DFT results

r2SCAN+rVV10 predicts that Ni2Cr2Se5 [C2/m] has a largest atomic moment of 2.97 μB and a magnetisation of 0.00 T. r2SCAN meta-GGA predicts that orthorhombic gadolinium scandium oxide GdSc3O6 [Ibca, #73] (remark: the magnetic order is undecided) has a magnetic moment of 0.70 μB/atom. r2SCAN meta-GGA predicts that triclinic zinc tantalum oxide ZnTa2O5 [P1, #1] has a volume of 13.8 Å³/atom. r2SCAN meta-GGA gives orthorhombic Cu2AgAsS4 [Pmn21, #31] a magnetic moment of 0.00 μB/atom. r2SCAN meta-GGA predicts that tetragonal intermetallic Sc3Ti2Co2Pd13 [P4/mmm, #123] (remark: the magnetic order is undecided) has a magnetic moment of 0.17 μB/atom. r2SCAN+rVV10 gives tetragonal intermetallic CdIn2SnBi4 [I-42m, #121] a density of 7.14 g/cm³, an energy above competing phases of 42 meV/atom, a cohesive energy of 2.51 eV/atom and a states at Fermi level of 0.03 per eV per atom. r2SCAN meta-GGA predicts that rhombohedral ZrCa3Ge3TeO14 [R-3m, #166] has a magnetic moment of 0.00 μB/atom. r2SCAN+U, by a search for non-collinear orders gives Fe2MoO6 [Cmc21] a net moment with spins free to turn of 0.00 μB per formula unit. r2SCAN+rVV10 predicts that trigonal cobalt platinum iridium telluride CoPt2IrTe6 [P-3m1, #164] has a volume of 23.4 Å³/atom. r2SCAN meta-GGA predicts that Co2Pd2Zn3 [I4/mmm] has a shear modulus of 58 GPa and a Young's modulus of 154 GPa. r2SCAN meta-GGA predicts that a (121)-oriented surface of orthorhombic molybdenum manganese carbide MoMn2C [Pnma, #62] has a surface energy of 2.23 J/m2. GGA-PBEsol predicts that tetragonal intermetallic La2MnGa10 [I4/mmm, #139] has a formation energy of -0.41 eV/atom. r2SCAN+rVV10 gives monoclinic bismuth rhodium sulfide BiRh3S6 [P2/c, #13] a formation energy of -0.53 eV/atom. r2SCAN+rVV10 predicts that monoclinic sodium cadmium sulfide Na2Cd3S6 [C2, #5] has a volume of 23.2 Å³/atom. r2SCAN meta-GGA predicts that orthorhombic calcium zirconium selenide CaZrSe3 [Pnma, #62] has a calculated least direct gap of 1.09 eV. r2SCAN meta-GGA predicts that orthorhombic manganese cobalt boride MnCo2B [Amm2, #38] has a formation energy of -0.09 eV/atom. r2SCAN meta-GGA gives rhombohedral strontium yttrium antimonide Sr3YSb3 [R3c, #161] (spin polarization neglected) a volume of 33.6 Å³/atom. r2SCAN+rVV10 predicts that KMoO2(PO4) [Fddd] has a formation energy of -2.35 eV/atom. r2SCAN meta-GGA gives Mn2Fe2Co [R3m] a shear modulus of 81 GPa and a Young's modulus of 203 GPa. r2SCAN+rVV10 predicts that Mg2VSe4F [Pm] (remark: the magnetic order is undecided) has a magnetic moment of 0.13 μB/atom. r2SCAN+U gives triclinic iron scandium titanium oxide FeScTiO5 [P-1, #2] a largest atomic moment of 3.77 μB, a magnetisation of 0.00 T and a lead of parallel spins over the best other order of -135.1 meV per magnetic atom. Experiment gives CuSe (P63/mmc) a formation enthalpy of -41 kJ/mol (298 K, thermochemical tables). r2SCAN+rVV10 predicts that tetragonal copper selenide CuSe [P4/nmm, #129] has a formation energy of -0.12 eV/atom. r2SCAN meta-GGA gives orthorhombic MgB2C2 [Pnnm, #58] a shear modulus of 190 GPa and a Young's modulus of 451 GPa. r2SCAN+U gives Fe2TiO4 [P2/c] a shear modulus of 46 GPa and a Young's modulus of 123 GPa.